Ta$_{6}$CrGa$_{2}$ in P-62m / DFT (r2SCAN) / CIE 1976 lightness 78 / CIELAB a* 1 / CIELAB b* (+ yellow, − blue) 3 / metric chroma C*$_{ab}$ 3
MgHf3Ir4 in R-3m / DFT (r2SCAN) / spectral reflectance R(λ) at 450 nm 36 % / spectral reflectance R(λ) at 550 nm 40 % / spectral reflectance R(λ) at 633 nm 47 % / spectral reflectance R(λ) at 650 nm 48 %
Bi6HfO8(PO4)2 in C2 / DFT (r2SCAN) / single-crystal elastic constant C46 1.8 GPa
Bi$_{2}$CuRuO$_{6}$ in P2$_{1}$/c / DFT (r2SCAN) (remark: elastically unstable) / single-crystal elastic constant C44 74.6 GPa / single-crystal elastic constant C55 47.3 GPa / single-crystal elastic constant C66 -18.1 GPa / single-crystal elastic constant C15 25.3 GPa / single-crystal elastic constant C25 7.9 GPa / single-crystal elastic constant C35 25.1 GPa
GaTeBr in Cmc2$_{1}$ / r2SCAN+rVV10 / single-crystal elastic constant C44 13.6 GPa / single-crystal elastic constant C55 25.2 GPa / single-crystal elastic constant C66 5.5 GPa
Sc$_{2}$NbRu$_{3}$ in Cmmm / DFT (r2SCAN) / spectral reflectance R(λ) at 450 nm 53 % / spectral reflectance R(λ) at 550 nm 54 % / spectral reflectance R(λ) at 633 nm 56 % / spectral reflectance R(λ) at 650 nm 56 %
CrSb$_{3}$(PO$_{4}$)$_{6}$ in R3 / r2SCAN+U / first-neighbor distance r(P–O) 1.49 Å / first-neighbor distance r(Sb–O) 1.95 Å / first-neighbor distance r(Cr–O) 1.96 Å
KTlMnBr$_{4}$ in P2$_{1}$/m / r2SCAN+U+rVV10 / average volume per atom 33.1 Å³ per atom
Ti$_{12}$PtAl$_{3}$ in P4/mmm / DFT (r2SCAN) / per-atom electron population of the occupied Ti(3d) states 2.9 / DOS-weighted average of E − E$_{F}$ over occupied Ti 3d states -1.27 eV / per-atom electron population of the occupied Pt(5d) states 8.9 / DOS-weighted average of E − E$_{F}$ over occupied Pt 5d states -3.86 eV / per-atom electron population of the occupied Al(3p) states 2.7 / DOS-weighted average of E − E$_{F}$ over occupied Al 3p states -2.43 eV
SrAg$_{10}$Ga$_{2}$ in Fmmm / DFT (r2SCAN) / heat of formation -0.10 eV per atom
Mg$_{4}$AgAu$_{3}$ in R-3m / DFT (r2SCAN) / mean Bader effective charge Q$_{B}$ of Mg 1.61 e / mean Bader effective charge Q$_{B}$ of Ag -0.97 e / mean Bader effective charge Q$_{B}$ of Au -1.82 e
Ba2Au3GaSb4 in P-4m2 / r2SCAN+rVV10 / average Bader volume per Ba atom 27.3 Å^3 / average Bader volume per Au atom 26.6 Å^3 / average Bader volume per Ga atom 20.8 Å^3 / average Bader volume per Sb atom 27.9 Å^3
Mn$_{4}$CoGaN$_{2}$ in P-6m2 / DFT (r2SCAN) / Mn 3d contribution to N(E$_{F}$) in states per eV per Mn atom 0.49 / Co 3d contribution to N(E$_{F}$) in states per eV per Co atom 0.44 / Ga 4s contribution to N(E$_{F}$) in states per eV per Ga atom 0.12 / Ga 4p contribution to N(E$_{F}$) in states per eV per Ga atom 0.27 / N 2p contribution to N(E$_{F}$) in states per eV per N atom 0.18
MgZrMoO$_{6}$ in P4$_{2}$nm / DFT (r2SCAN) / average Bader volume per Mg atom 4.7 Å^3 / average Bader volume per Zr atom 10.1 Å^3 / average Bader volume per Mo atom 8.4 Å^3 / average Bader volume per O atom 13.5 Å^3
chalcocyanite (CuSO$_{4}$) / DFT (r2SCAN) / largest sphere-integrated spin magnetisation 0.71 Bohr magnetons / mean spin splitting ⟨ΔE$_{s}$⟩ of the filled bands (topmost 1 eV) 0.019 eV / average spin splitting in the lowest 1 eV of unoccupied states 0.009 eV / energy difference E$_{non}$-AM − E$_{AM}$ between the most stable non-altermagnetic and altermagnetic orders 1.5 meV per magnetic atom [expt.: ordered moment 1 μB (for Cu, roughly, by neutron diffraction)]
CCoFeGe2Y2 in #8 / DFT (r2SCAN) / per-atom electron population of the occupied Y(4d) states 2.1 / per-atom electron population of the occupied Fe(3d) states 6.8 / DOS-weighted average of E − E$_{F}$ over occupied Fe 3d states -2.54 eV / per-atom electron population of the occupied Co(3d) states 7.8 / DOS-weighted average of E − E$_{F}$ over occupied Co 3d states -2.38 eV / per-atom electron population of the occupied Ge(4s) states 1.4